B3LYP gives L12 FePt₃ in No. 221 a lattice constant a of 3.954 Å. Measurements on FePt3 (Pm-3m) find a = 3.866 Å (X-ray powder diffraction).
optB86b-vdW predicts that BiCdO2Cl in P21/m has a lattice constant a of 6.088 Å, a lattice constant b of 4.190 Å, a lattice constant c of 7.579 Å and a cell angle β of 100.71 degrees. In the lab, it shows a = 7.588, b = 4.14, c = 6.059 Å (293 K, powder X-ray diffraction, on the paper's own axes).
LDA predicts that potassium trihydrogen selenite in No. 60 has an energy of formation of -1.32 eV per atom. In experiments on it, the formation enthalpy is -1329.1 kJ/mol (polycrystal, 298.15 K, solution calorimetry).
AM05 gives body-centered cubic vanadium a lattice constant a of 2.957 Å. When it is measured, a = 3.039 Å (293 K).
revPBE gives zircon-type cerium vanadate a net moment of 0.17 μB per atom.
r²SCANh gives NaCl-type strontium telluride a lattice constant a of 6.706 Å. Experimentally, it has a = 6.66 Å (NaCl type, 298 K).
HSE06+D3 gives delafossite CuInO2 in R-3m a lattice constant a of 3.273 Å and a lattice constant c of 17.288 Å. As measured, CuInO2 (R-3m) has a = 3.292, c = 17.388 Å (delafossite).
MS2 predicts that Li₂Mo₂O₅(SeO₃)₂ in No. 31 has an energy of formation of -1.64 eV per atom.